r²SCAN predicts that the (110) surface of zinc-blende GaP in F-43m (11.7 Å film) has a computed E_g of 1.46 eV. As measured, GaP (F-43m) has a band gap of 2.25 eV (p-type).
PBE0@PBE gives a two-dimensional (2D) nanosheet of WMoO6 in Pm, no. 6 (2 layers) a computed E_g of 2.91 eV.
LDA gives the (11-20) surface plane of Y2ScInN4 in R3m, no. 160 (8.4 Å film) a computed E_g of 0.65 eV.
GGA-PBE gives Pb3SeTe2 in I4/mmm, no. 139 a computed E_g of 0.39 eV.
LDA gives a (001)-oriented film of iron (Fe) (about 8 Å thick, with Ni for the outermost Fe) a computed E_g of 0.00 eV.
GGA-PBE predicts that the (100) surface plane of ScInN2 in C2/m, no. 12 (20.4 Å film) has a computed E_g of 1.67 eV.
GGA-PBEsol gives a (110)-oriented film of europium(II) oxide (EuO) (about 9 Å thick, with Ce for the outermost Eu) a computed E_g of 0.00 eV.
HSE predicts that CdHgSSe in R3m, no. 160 has a computed E_g of 0.68 eV.
optB88-vdW predicts that the (111) surface plane of L12 trinickel aluminide (6.1 Å film) has a computed E_g of 0.00 eV. In experiments on bulk Ni3Al (Cu3Au type, Pm-3m), the band gap is 0 eV (a metal, no gap).
LAK predicts that the (001) surface of HfZrO4 in P21 (10.5 Å film) has a computed E_g of 2.55 eV.
r²SCAN gives a sheet of V2MoO8 a computed E_g of 1.58 eV.
PBE0@PBE predicts that the (110) surface plane of tetragonal silicon disulfide in I-42d, no. 122 (13.3 Å film) has a computed E_g of 4.26 eV.
HSE06@PBE gives the (001) surface plane of rock-salt calcium selenide in Fm-3m, no. 225 (14.7 Å film) a computed E_g of 3.20 eV. Experiment gives bulk CaSe (Fm-3m) a band gap of 3.85 eV.
GGA-PBEsol gives the (110) surface of IrCoAl2 in Fm-3m (6.2 Å film) a computed E_g of 0.00 eV.
GGA-PBEsol predicts that the (001) surface plane of tetragonal cesium superoxide (17.9 Å film) has a computed E_g of 0.00 eV.
LDA predicts that GeSe2 in P-3m1 has a computed E_g of 0.00 eV. In experiments on GeSe2 (amorphous), the optical gap is 2.2 eV (optical absorption).
HSE06@PBE gives Mg3ZnGe4O12 in C2 a computed E_g of 4.07 eV.
HSE predicts that the (11-20) surface plane of HgZnSe2 in P3m1, no. 156 (4.1 Å film) has a computed E_g of 2.88 eV.
PW91 predicts that Ca2TiSiO6 in P4/mmm has a computed E_g of 1.83 eV.
HSE gives a two-dimensional (2D) nanosheet of AlGa5Se6 a computed E_g of 2.81 eV.
revPBE gives the (100) surface plane of Cu2NCl in C2, no. 5 (9.5 Å film) (remark: doubtful: the gap is so narrow that the bands may be crossed or inverted) a computed E_g of 0.08 eV.
HSE gives a (11-20)-oriented film of MgZnSe2 (about 8 Å thick ({110} on the underlying cubic axes)) a computed E_g of 3.33 eV.
GGA-PBEsol gives CuAlSnO4 in Imma, no. 74 a computed E_g of 0.00 eV.
r²SCAN predicts that Al2InB3SbAs5 in Cm, no. 8 has a computed E_g of 0.57 eV.
mBJ predicts that SiCO4 in Cc, no. 9 has a computed E_g of 7.85 eV.
HSEsol predicts that In3PAs2 in P3m1, no. 156 has a computed E_g of 0.64 eV. As measured, In3PAs2 (alloy, F-43m) has a band gap of 0.7 eV (0 K, transmission edge and photoluminescence).
PBE+D3(BJ) gives a (110) film of Cu (about 11 Å thick, with Ag for the outermost Cu) a computed E_g of 0.00 eV.
HSE06@PBE predicts that a two-dimensional (2D) nanosheet of WSSe in R3m, no. 160 (1 layer) has a computed E_g of 2.36 eV. When WSSe (R3m) is measured, the optical gap is 1.84 eV (film, 1 layer, photoluminescence band centre).
GGA-PBEsol predicts that the (100) surface of HfZrAl6 in I4mm (4.0 Å film) has a computed E_g of 0.00 eV.
r²SCAN+D3(BJ) gives Cu2IBr in P-4m2 a computed E_g of 1.28 eV.
GGA-PBEsol predicts that a (001)-oriented film of Sr2CuO4 (about 12 Å thick (on the ordered crystal's own axes), with Ca for the outermost Sr) has a computed E_g of 0.00 eV.
WC predicts that the (111) surface of Mg3Sc in Pm-3m (7.8 Å film) has a computed E_g of 0.00 eV.